With DFT (PBEsol), we obtain for BaAl$_4$ in I4/mmm (4 GPa) a mean atomic volume of 21.5 Å^3/atom.
With SCAN, we obtain for a sheet of Hf2ZrS6 (+2% biaxial strain in its plane) an electron affinity χ of 5.10 eV.
With DFT (PBEsol), we obtain for NiFe in Pm-3m a net spin moment of 1.70 μB/atom. Experiment gives NiFe (alloy, Fm-3m) a saturation moment per atom of 1.64 μB (magnetic induction).
Calculations on AlB2-type HfB2 in P6/mmm (at 4 GPa) with DFT (PBEsol) yield a mean atomic volume of 9.6 Å^3/atom. Experimentally, HfB2 (P6/mmm) at ambient pressure has a volume of 9.90 Å³/atom (diffraction).
Calculations on PtPb$_2$ in I4/mcm with DFT (LDA) yield an electronic density of states near the Fermi level (within about 0.2 eV) of 0.542 states/eV per atom.
With PET-OMat-S (machine-learned potential), we obtain for LaAg$_2$ in P6/mmm a mean atomic volume of 24.9 Å^3/atom.
Calculations on 1T-SnS$_2$ ((0001) plane strained biaxially by +2.4%) with PBE+D3(BJ) yield a lowest zone-centre optic mode frequency (negative when imaginary) of 191.1 cm⁻¹.
With PET-OMat-S (machine-learned potential), we obtain for CuInAsCl in I2$_1$2$_1$2$_1$ an arithmetic mean of the Voigt and Reuss shear moduli of 13.09 GPa and an E$_{VRH}$ of 34.88 GPa.
Calculations on PdPtSeTe in Pmm2 (on the lattice of PdPtSTe) with DFT (PBEsol) yield a computed electronic band gap of 0.00 eV.
Calculations on Ag$_3$Cu$_3$Sn$_2$ in Pm (+2% strain applied along the [001] axis) with DFT (PBEsol) yield an electronic density of states near the Fermi level (within about 0.2 eV) of 0.280 states/eV per atom.
With vdW-DF2, we obtain for K$_2$HgF$_2$Cl$_2$ in I4/mmm a mean atomic volume of 29.5 Å^3/atom.
With DFT (PBE), we obtain for Rh5B4 in P63/mmc (remark: doubtful: it includes the strain energy of another functional's geometry) a formation energy from the elements of -0.33 eV per atom.